DFT results

HISS gives MgPd₅ (Cmmm) (at 4.5 GPa) a volume of 14.7 Å³/atom.

r2SCAN meta-GGA predicts that Pd₅Pt (P4/mmm) has a volume of 15.0 Å³/atom.

PET-OMAD-S (machine-learned potential) predicts that In4As3Sb (R3m) (-1% biaxial strain in the (0001) plane) has a volume of 29.4 Å³/atom.

PBEsol+D3(BJ) gives kesterite Cu₂ZnSnS₄ (-2.4% biaxial strain in the (001) plane) a volume of 18.7 Å³/atom. Measurements on unstrained Cu2ZnSnS4 (I-4) find a volume of 20.02 Å³/atom (293 K, diffraction).

SevenNet-l3i5 (machine-learned potential) predicts that CrRh₂Sn (I4/mmm) has a volume of 15.4 Å³/atom.

DFT-LDA predicts that Sc3Ru2Au (P4/mmm) has a volume of 16.3 Å³/atom.

HSEsol predicts that Al₃B₂P₃As₂ (R3m) has a volume of 17.4 Å³/atom.

PBEsol+D3 gives SOI₂ (P2₁/m) a volume of 27.0 Å³/atom.

vdW-DF3-opt2 gives RbBaHgSb (F4̄3m) a volume of 36.6 Å³/atom.

r2SCAN meta-GGA gives Ag₂TeI₄ (I4/m) (-0.8% biaxial strain in the (100) plane) a volume of 36.9 Å³/atom.

r2SCAN+D3(BJ) predicts that ZrSn2S2Se4 (C2/m) (at 0.5 GPa) has a volume of 24.8 Å³/atom.

SevenNet-l3i5+D3(BJ) (machine-learned potential) gives ordered HfSn₀.₅Ge₀.₅O₄ (C222) a volume of 13.2 Å³/atom.

PBEsol+D3(BJ) predicts that rock-salt NaBr (Fm-3m) (at 6 GPa) has a volume of 21.0 Å³/atom. Experimentally, NaBr (Fm-3m) at ambient pressure has a volume of 26.65 Å³/atom (305 K, diffraction).

PET-OMAD-S (machine-learned potential) predicts that Zr5TaC2N4 (P-6m2) has a volume of 11.8 Å³/atom.

DFT (PBEsol) predicts that CaTl₂I₄ (C2/m) (-3.6% uniaxial strain along [010]) has a volume of 40.9 Å³/atom.

PET-OMat-S (machine-learned potential) gives TiWPtAl3 (Amm2) a volume of 15.3 Å³/atom.

r2SCAN meta-GGA gives MnFe₂Ni (P4/mmm) (at 2.5 GPa) a volume of 12.1 Å³/atom.

PET-OMat-S (machine-learned potential) gives A15 V₃Pt (Pm3̄n) a volume of 13.9 Å³/atom. In the lab, V3Pt (Pm-3n) shows a volume of 13.95 Å³/atom (diffraction).

r2SCAN+SOC gives ZrRuZn2 (P4/mmm) a volume of 15.7 Å³/atom.

HSE03 predicts that MgHfIrAl (F-43m) has a volume of 16.2 Å³/atom.

HSE06 hybrid DFT gives SnSi6C (Pm) a volume of 18.5 Å³/atom.

PET-MAD-S 1.6+D3(BJ) (machine-learned potential) predicts that BaMgH2O2At2 (Cm) (remark: doubtful: it relaxed to a cell whose proportions differ from the given one's by over 8%) has a volume of 23.6 Å³/atom.

PBE0 predicts that Rb₂ZnGeTe₄ (I4̄2m) has a volume of 35.0 Å³/atom.

DFT (PBEsol) gives Ti₄IrPt₃Ge₄ (P4̄3m) a volume of 17.2 Å³/atom.